Computed values

| formula | symmetry | case | functional | result | measured |
|---|---|---|---|---|---|
| MoN | P63/mmc | Nb substituting for Mo (site 1 of 2), under -0.8% of biaxial strain in the (0001) plane, 1 in 16 | DFT (r2SCAN) | ΔE_sub -1.8 eV | - |
| trigonal Lu2O3(0001) surface | P-3m1 | thickness t = 11.3 Å | HSE06@PBE | calculated min. direct gap 5.911 eV | bulk Lu2O3 (Ia-3): band gap = 5.79 eV (optical spectra) |